With AM05, we obtain for a neutral N-site vacancy (site 2 of 6) in In$_3$Ga$_2$AlN$_6$ [P3m1] (36-atom host supercell) (remark: doubtful) a net spin moment of the cell of 0.000 μB and a largest spin moment on one atom of 0.000 μB. With RPBE, we obtain for a (111) slab of fluorite-type platinum dialuminide (t$_{film}$ = 10.2 Å) a work function of 4.09 eV. Calculations on BAl3P2As2 [P3m1] with DFT-LDA yield a theoretical widest gap near the Fermi level of 0.650 eV and a theoretical gap between filled and empty levels of 0.650 eV. With DFT-LDA, we obtain for a (110) slab of L21 MnNi$_2$Sb (t$_{film}$ = 6.3 Å) a density of states within about 0.2 eV of the Fermi level of 0.709 states/eV per atom, a spin polarisation near the Fermi level of -15.89 % and a largest spin moment on one atom of 4.129 μB. With rev-vdW-DF2, we obtain for HfSi$_3$O$_8$ [Immm] a theoretical band gap of 3.64 eV. With GGA-PBE, we obtain for a (10$\bar{1}$0) slab of wurtzite cadmium sulphide [P6$_3$mc] (t$_{film}$ = 10.9 Å) a theoretical smallest direct gap of 1.453 eV. As measured, bulk CdS (wurtzite, P63mc) has a band gap of 2.45 eV. With DFT-LDA, we obtain for a (001) slab of scheelite-type zirconium silicate (t$_{film}$ = 5.3 Å) (remark: doubtful: it includes the strain energy of another functional's geometry) a surface energy of 1.36 J/m2. With MACE-MPA-0 (machine-learned potential), we obtain for TiCo$_2$Be [Fm$\bar{3}$m] a volume of 10.9 Å³/atom. With GGA-PBE, we obtain for Fe4Pt4Ni3Pd [P1] a formation energy of -0.14 eV/atom. With DFT-LDA, we obtain for a neutral Al antisite on the P site (site 2 of 2) in In$_3$Al$_2$P$_2$As$_3$ [Cm] (relative to the pure elements, supercell of 30 atoms) (remark: doubtful: it includes the strain energy of another functional's geometry) a formation energy of 2.76 eV. Calculations on substitutional Te on the Br site (next to 2 Cd) in CdMgBr$_2$I$_2$ [Pmm2] (25% Te-doped) with r²SCAN+rVV10 yield a theoretical widest gap near the Fermi level of 1.819 eV and a theoretical gap between filled and empty levels of 0.703 eV. Calculations on a neutral As-on-Ga antisite in GaAs [P-3m1] (36-atom cell) with GGA-PBE yield a density of states within about 0.4 eV of the Fermi level of 0.465 states/eV per atom. Calculations on the (11-20) surface of NiAs-type CrTe [P63/mmc] (4.0 Å film) with GGA-PBEsol yield a work function of 4.23 eV. With DFT-LDA, we obtain for a (11$\bar{2}$0) slab of ordered Ga$_{0.5}$Al$_{0.5}$As (around 8 Å thick, {110} surface in the parent cubic setting, substitutional Sb on the outermost As sites) an ionization energy of 4.77 eV. With PET-OMat-S (machine-learned potential), we obtain for BaPbV$_2$Se$_6$ [P$\bar{6}$m2] a volume of 24.8 Å³/atom. Calculations on alpha-quartz silica with GGA-PBE yield a lattice constant a of 5.025 Å, a lattice constant c of 5.519 Å, a density of 2.480 g/cm³, a mean distance to the nearest neighbour of 1.636 Å and a shortest distance between two atoms of 1.636 Å. In experiments on it, a = 4.9, c = 5.39 Å (α quartz, 298 K) and the density is 2.648 g/cm³ (α-quartz). Calculations on Ca$_2$PI [R$\bar{3}$m] with r²SCAN yield a volume of 29.8 Å³/atom. As measured, it has a volume of 29.75 Å³/atom (diffraction). With SevenNet-l3i5 (machine-learned potential), we obtain for TaNbP2 [Cm] a formation energy of -0.97 eV/atom. With GGA-PBEsol, we obtain for Hf$_2$GeSi$_3$N$_8$ [Pm] a density of 5.900 g/cm³, a mean distance to the nearest neighbour of 1.796 Å, a lattice constant a of 7.925 Å, a lattice constant b of 3.081 Å, a lattice constant c of 7.992 Å and a β of the conventional cell of 115.5 °. Calculations on the (100) surface of HfO2 [Pca21] (10.4 Å film) with GGA-PBEsol yield a mean distance to the nearest neighbour of 1.991 Å, a distance between the film's outermost nuclei of 10.10 Å and a shortest distance between two atoms of 1.949 Å. With PBE+D3(BJ), we obtain for Tl$_2$Ga$_2$Se$_3$Te [P3m1] a lattice constant a of 4.020 Å and a lattice constant c of 16.33 Å. With GGA-PBE, we obtain for a (010) slab of beta-TaNO (t$_{film}$ = 7.6 Å) a surface energy of 2.94 J/m2. Calculations on the (010) surface of PtPdSi2 [Pmc21] (12.0 Å film) with r²SCAN yield a mean distance to the nearest neighbour of 2.400 Å, a distance between the film's outermost nuclei of 10.83 Å and a shortest distance between two atoms of 2.374 Å. Calculations on substitutional Ge on the B site in a sheet of AlBN$_2$ (site fraction 1/8) with RPBE yield a net spin moment of the cell of 1 μB and a largest spin moment on one atom of 0.165 μB. Calculations on the (010) surface of Li2PdO2 [Immm] (7.6 Å film) with GGA-PBEsol yield an electron affinity of 3.33 eV. With GGA-PBE, we obtain for Na3Ag2Cl5 [C2/m] a lattice constant a of 13.13 Å, a lattice constant b of 4.027 Å, a lattice constant c of 9.791 Å, a density of 3.400 g/cm³, a mean distance to the nearest neighbour of 2.815 Å and a β of the conventional cell of 119.3 °. Calculations on ScIn$_2$Al$_3$Mg$_3$O$_{12}$ [Cm] with r²SCAN yield a mean distance from In to its 6 nearest neighbours of 2.188 Å and a mean distance from Sc to its 6 nearest neighbours of 2.142 Å. With RPBE, we obtain for a (11$\bar{2}$0) slab of ZnSiN$_2$ (zinc silicon nitride) [P3m1] (t$_{film}$ = 7.7 Å) a theoretical smallest direct gap of 1.129 eV. Calculations on ordered Cd$_{0.5}$Hg$_{0.5}$S [Pmn2$_1$] with GGA-PBE yield a volume of 26.6 Å³/atom. With GGA-PBEsol, we obtain for a (110) film of Ga2Cu (about 10 Å thick) a lattice constant a of 4.075 Å, a lattice constant b of 5.762 Å, a mean distance to the nearest neighbour of 2.487 Å and a height between the outermost atoms of 8.164 Å. Calculations on a (110) slab of zircon-type hafnium silicate (t$_{film}$ = 4.7 Å) with GGA-PBE yield an ionization energy of 7.82 eV. With r²SCAN, we obtain for the (100) surface of CsCNS [Pnma] (12.3 Å film) an electron affinity of 0.91 eV.